compound & space group & system & method & remark & result & measured \\
\hline
ordered HfS$_{1.5}$Te$_{0.5}$ & P3m1, trigonal & - & r2SCAN meta-GGA & doubtful: it includes the strain energy of another functional's geometry & formation energy -1.59 eV per atom & - \\
LiNiGa2 & Fm-3m & - & DFT (PBEsol) & - & formation energy -0.42 eV per atom & - \\
MgHgZnTe3 & Imm2 & - & DFT (PBEsol) & - & lattice constant a 4.466 Å; lattice constant b 4.484 Å; lattice constant c 19.10 Å; density 5.843 g/cm³; mean distance to the nearest neighbour 2.719 Å & - \\
PbO & - & sheet & MS2 & - & electron affinity 1.98 eV & - \\
TiO2 & P6222 & +2% biaxial strain in the (10-10) plane & B3LYP & - & calculated smallest direct gap 5.070 eV & unstrained TiO2 (anatase, I41/amd): smallest direct gap = 3.98 eV (experiment quoted from earlier work) \\
PtAgCuAl & Pmmm & +0.5% uniaxial strain along [010] & optB88-vdW & - & density of states within about 0.2 eV of the Fermi level 0.369 states/eV per atom; mean Fermi velocity 7.368 10⁵ m/s; energy relative to the unstrained cell 0.042 meV/atom; uniaxial stress, positive in tension 0.260 GPa & - \\
ScVBr6 & P-31m & - & PBE+D3(BJ) & - & magnetic moment 0.25 μB per atom & - \\
BaMnSb2 & I4/mmm & at 1 GPa & WC & - & volume 28.4 Å³ per atom & BaMnSb2 (I4/mmm) at ambient pressure: volume = 31.22 Å³/atom (diffraction) \\
zirconium(IV) selenide & P$\bar{3}$m1, trigonal & - & vdW-DF-cx & - & elastic constant C44 18.55 GPa; Poisson's ratio (Hill average) 0.204 & - \\
iron gallium carbide Fe$_{3}$GaC & Pm$\bar{3}$m, cubic & ferromagnetic order & WC & - & magnetic moment 0.64 μB per atom & - \\
cobalt palladium silicide Co$_{3}$PdSi$_{4}$ & R3, rhombohedral & - & DFT-LDA & - & density of states within about 0.2 eV of the Fermi level 0.421 states/eV per atom & - \\
Th-Ga compound ThGa & Pnma, orthorhombic & uniaxial strain ε = -0.75% along [001] & r2SCAN meta-GGA & - & density of states within about 0.4 eV of the Fermi level 0.827 states/eV per atom; energy relative to the unstrained cell 0.557 meV/atom; uniaxial stress, positive in tension -0.889 GPa & - \\
fluorite-type lutetium dihydride & - & - & DFT (PBEsol) & - & lattice constant a 4.963 Å; density 9.617 g/cm³; mean distance to the nearest neighbour 2.149 Å & a = 5.033 Å (cubic fluorite-type, powder), density = 9.22 g/cm³ (fluorite) \\
tantalum chromium nitride TaCrN$_{2}$ & P$\bar{6}$, hexagonal & - & LAK & - & density of states within about 0.4 eV of the Fermi level 0.366 states/eV per atom; spin polarisation near the Fermi level 29.76 %; largest spin moment on one atom 2.078 μB & - \\
Sn$_{2}$Ge$_{3}$SSe$_{4}$ & Cm, monoclinic & (001)-plane biaxial strain: +1%, cell clamped out of plane & r2SCAN meta-GGA & - & energy relative to the unstrained cell 1.604 meV/atom; mean in-plane stress, positive in tension 1.135 GPa & - \\
ruthenium tungsten oxide RuWO$_{5}$ & Amm2, orthorhombic & - & DFT (PBEsol) & - & volume 12.8 Å³ per atom & - \\